Calculated properties

PBEsol+DMFT predicts that B2 RuSc (space group Pm-3m, cubic) has a largest paramagnetic-state d-shell local moment at long times of 0.086 μ_B, a max. d-shell μ<sub>inst</sub> of 1.421 μ_B and a quasiparticle mass enhancement of 1.115.

TM predicts that Ba<sub>2</sub>IrO<sub>6</sub>Pd (space group Fm-3m, cubic) (remark: not the ground state; doubtful: it includes the strain energy of another functional's geometry) has an enthalpy of formation of -1.56 eV per atom.

PBEsol predicts that CuScSe<sub>2</sub> (space group R-3m, rhombohedral) has an enthalpy of formation of -0.96 eV per atom.

SevenNet-l3i5 (machine-learned potential) gives L10 FeNi (space group P4/mmm, tetragonal) (+0.5% biaxial strain in the (110) plane) a min. optical phonon freq. at Γ (imag. as negative) of 179.2 cm^-1.

AM05 predicts that pyrite-type GeN<sub>2</sub> (+1.5% biaxial strain in the (001) plane) has a min. optical phonon freq. at Γ (imag. as negative) of 208.6 cm^-1, a mean clamped-ion dielectric constant of 7.689 and a direction-averaged n(0) of 2.773.

PBEsol gives K2NaSbO4 (space group I-4) an enthalpy of formation of -1.62 eV per atom.

r2SCAN predicts that Rb2SCl6 (space group Fm-3m) (+1% uniaxial strain along [111], other dimensions held) has a static dielectric constant of 7.9.

PBEsol predicts that Pt<sub>5</sub>Sn<sub>2</sub> (space group P4/mmm, tetragonal) has an atomic volume of 17.3 Å³ per atom.

PET-MAD-S 1.6 (machine-learned potential) predicts that CaMgPd<sub>2</sub>Zn (space group I-4m2, tetragonal) has an enthalpy of formation of -0.60 eV per atom.

LDA (VWN) predicts that Ge<sub>2</sub>Sn (space group Pnnm, orthorhombic) has a DOS near E<sub>F</sub> (about ±0.2 eV) of 0.464 states/eV per atom.

PBEsol predicts that ordered Mg<sub>0.5</sub>Zn<sub>0.5</sub>Se<sub>0.75</sub>Te<sub>0.25</sub> (space group Cm, monoclinic) has an enthalpy of formation of -0.85 eV per atom.

PBEsol gives CoCu<sub>2</sub>Ni (space group I-4m2, tetragonal) a DOS near E<sub>F</sub> (about ±0.2 eV) of 1.226 states/eV per atom, a ⟨v<sub>F</sub>⟩ of 2.134 10⁵ m/s, a spin polarisation near the Fermi level of -72.17 %, a Hill shear modulus of 77.46 GPa, a Hill Young's modulus E<sub>H</sub> of 205.6 GPa and an elastic stiffness constant C<sub>11</sub> of 252.1 GPa.

r2SCAN gives quaternary Heusler CrFeCoGe (space group F-43m) an atomic volume of 11.4 Å³ per atom.

GW (G0W0@r2SCAN) gives orthorhombic potassium niobate (+2.25% shear strain between [001] and [100]) a theoretical minimum direct band gap of 4.571 eV.

PET-OMat-S (machine-learned potential) gives Co<sub>2</sub>NbRu (space group P4/mmm, tetragonal) a min. optical phonon freq. at Γ (imag. as negative) of 153.7 cm^-1.

r2SCAN gives Pb3Zn2SeSTe3 (space group Cm) a K<sub>0</sub> of 24 GPa.

Stillinger-Weber (force field) predicts that Cd<sub>4</sub>Hg<sub>2</sub>S<sub>3</sub>Se<sub>2</sub>Te (space group C2, monoclinic) has a min. optical phonon freq. at Γ (imag. as negative) of 68.10 cm^-1.

HSE06 predicts that Ba<sub>3</sub>CdN<sub>2</sub>O (space group P4/mmm, tetragonal) has a theoretical band gap E<sub>g</sub> of 1.19 eV.

In experiments on unstrained Cu3N (Pm-3m), the volume is 13.87 Å³/atom (diffraction). r2SCAN gives cubic copper nitride (+3% uniaxial strain along [111]) an atomic volume of 13.6 Å³ per atom.

r2SCAN predicts that Mo<sub>3</sub>Ti (space group Fm-3m, cubic) (remark: without LO-TO splitting) has a highest-frequency Γ mode without LO–TO splitting of 297 cm^-1.

GLLB-SC gives cubic perovskite CsHgF3 (space group Pm-3m) (-2.4% biaxial strain in the (111) plane) a theoretical minimum direct band gap of 4.488 eV.

r2SCAN predicts that Cs2MgH4 (space group I4/mmm) (+2.4% biaxial strain in the (100) plane) (remark: without LO-TO splitting) has a highest-frequency Γ mode without LO–TO splitting of 1020 cm^-1.

HSE06 predicts that Na2MoOBr5 (space group I4mm) (remark: not the ground state; doubtful: two programs disagree under PBEsol) has a c-axis length of 11.48 Å.

LDA predicts that Y3ScAs3S (space group Amm2) (remark: doubtful: it includes the strain energy of another functional's geometry) has an energy of mixing ΔE<sub>mix</sub> (reference states: Sc<sub>4</sub>As<sub>3</sub>S and Y<sub>4</sub>As<sub>3</sub>S, both in space group Cmmm) of 23.50 meV per atom.

PBE0 gives CaO<sub>7</sub>Si<sub>2</sub>Zr (space group C2, monoclinic) a theoretical minimum direct band gap of 7.371 eV.

HSE06 predicts that CuIrZn<sub>4</sub> (space group P4/mmm, tetragonal) has an atomic volume of 16.9 Å³ per atom.

SOGGA11 predicts that Al<sub>2</sub>CuIr (space group P-6m2, hexagonal) (on the lattice of NiCuAl2) has a theoretical band gap E<sub>g</sub> of 0.00 eV.

LAK gives SrCa2AgN (space group P4/mmm) an enthalpy of formation of -0.51 eV per atom.

PBEsol predicts that AcAg2BS4 (space group I222) (-3.6% uniaxial strain along [100], other dimensions held) (remark: without LO-TO splitting) has a highest-frequency Γ mode without LO–TO splitting of 667 cm^-1.

As measured, Li2NNa (Cmmm) has a volume of 13.53 Å³/atom (diffraction). WC gives Li<sub>2</sub>NNa (space group I-4m2, tetragonal) an atomic volume of 14.3 Å³ per atom.

PET-OMAD-S (machine-learned potential) gives In2Ga5Sb4As3 (space group Cm) an enthalpy of formation of -0.16 eV per atom.

LDA gives Ba<sub>2</sub>S<sub>4</sub>SrZn (space group Cmmm, orthorhombic) an enthalpy of formation of -1.79 eV per atom.